Experimentally, Ga2Ir (Cmcm) has a volume of 15.32 Å³/atom (diffraction).
Task: estimate the rev-vdW-DF2 result for Ga2Ir (space group P-62m).
Answer: mean atomic volume 15.1 Å3/atom

Task: estimate the HISS result for InGaAsSb (space group I212121).
Answer: calculated direct band gap 0.575 eV